| compound | space group | functional | result | experiment |
|---|---|---|---|---|
| Mg2Ni2In | P4/mbm | r2SCAN meta-GGA | computed band gap 0.00 eV | - |
| filled skutterudite LaOs4As12 | - | GGA-PBEsol | direction-averaged CLTE (PBEsol, full QHA, T = 300 K) 8.0 ppm/°C; PBEsol percentage of the other modes' thermal expansion cancelled at 300 K by phonons that stiffen on expansion 0.0 % | - |
| Y2S | P4/nmm | r2SCAN meta-GGA | heat of formation -1.50 eV per atom | - |
| BaAg2GeS4 | I-42m | r2SCAN meta-GGA | volumetric mass density 4.85 g cm⁻³; decomposition energy ΔE_d (compound minus competing phases) -33 meV atom⁻¹; cohesive energy per atom 3.85 eV per atom | density = 4.93 g/cm³ (tetragonal, calculated from X-ray cell) |
| La9Zn | P4/mmm | r2SCAN meta-GGA | absolute value of the spin polarization at E_F 0.0 % | - |
| Hf3Si2 | P4/mbm | PET-OMAD, quasi-harmonic to first order (on a structure that the potential relaxed and DFT didn't) | direction-averaged linear CTE at 300 K (MLIP) 9.9 ppm/°C; thermodynamic Grüneisen parameter at 300 K computed with a machine-learned interatomic potential 1.75; a-axis CTE at 300 K (MLIP) 5.4 ppm/°C; α_b (300 K, MLIP) 5.4 ppm/°C; coefficient of linear thermal expansion parallel to c at 300 K (machine learning force field) 18.9 ppm/°C | - |
| GaSbO4 | P21/c | an independent-particle absorption spectrum (r2SCAN+rVV10, shifted to HSE06's gap) | Δn(589 nm) 0.088; index of refraction n for 589 nm light 1.97; computed absorption onset relative to the band gap 0.68 eV | - |
| Cs2PdBr4 | P4/mmm | r2SCAN+rVV10 with independent particles and HSE06's gap, at 589 nm | birefringence at 589 nm (if below the direct band gap) 0.252; n at 589 nm (for ħω < direct E_g) 1.82 | - |
| Rb2MgGeCl6 | P21 | r2SCAN+rVV10 | net spin moment 0.00 μB/atom | - |
| Pb2(CO3)I2 | P21/c | HSE06 hybrid DFT | computed min. direct gap 2.98 eV | - |
| Y2Br3 | C2/m | rev-vdW-DF2 | atomic volume 29.3 Å³/atom | - |
| RaSr3 | Pm-3m | PBEsol with the coupling to phonons | Sommerfeld coefficient 10.25 mJ/(mol K²) | - |
| PtGaGe | Pnma | GGA-PBEsol | volumetric mass density 10.61 g cm⁻³; density of states at the Fermi level 0.35 per eV per atom | - |
| Cs2TeSe4 | Cmcm | G0W0@r2SCAN (with r2SCAN's spin-orbit coupling added) | computed E_g^dir (G0W0+SOC) 2.03 eV; computed energy of the minimum direct gap above E_g in G₀W₀ with SO coupling 0.05 eV | - |
| Y2ScRu2 | P4/mbm | a learned potential, which relaxed it where DFT didn't | average atomic volume at the MLIP-relaxed geometry 21.45 Å³/atom; E_form (relaxed and evaluated with an ML potential) -0.292 eV per atom; MLIP hull distance at the MLIP-optimized geometry 113 meV atom⁻¹ | - |
| HCN | Imm2 | r2SCAN+rVV10 | net spin moment 0.00 μB/atom | - |
| BaBi4Te4 | P-3m1 | r2SCAN+rVV10 | net spin moment 0.00 μB/atom | - |
| CsSrHTe | P-6m2 | r2SCAN meta-GGA | volumetric mass density 4.16 g cm⁻³; decomposition energy ΔE_d (compound minus competing phases) 131 meV atom⁻¹; cohesive energy per atom 2.86 eV per atom | - |
| perovskite KZnF3 | Pm-3m | r2SCAN+rVV10 | min. optical phonon freq. 137 cm-1; frequency of the highest optical mode at the Γ point (LO–TO splitting included) 512 cm-1; vibrational frequency of potassium moving in phase with its own copies 135 cm-1 | - |
| LuTiB4 | P6/mmm | r2SCAN meta-GGA | net spin moment 0.00 μB/atom | - |
| ThZnSi | P-6m2 | GGA-PBEsol | heat of formation -0.65 eV per atom | - |
| LiSb3O7 | Pc | r2SCAN+rVV10 | net spin moment 0.00 μB/atom | - |
| La6Ge3I5 | C2/m | r2SCAN+rVV10 | atomic volume 36.2 Å³/atom | volume = 35.78 Å³/atom (diffraction) |
| NaTlCl3 | R3 | r2SCAN+rVV10 | decomposition energy ΔE_d (compound minus competing phases) 21 meV atom⁻¹ | - |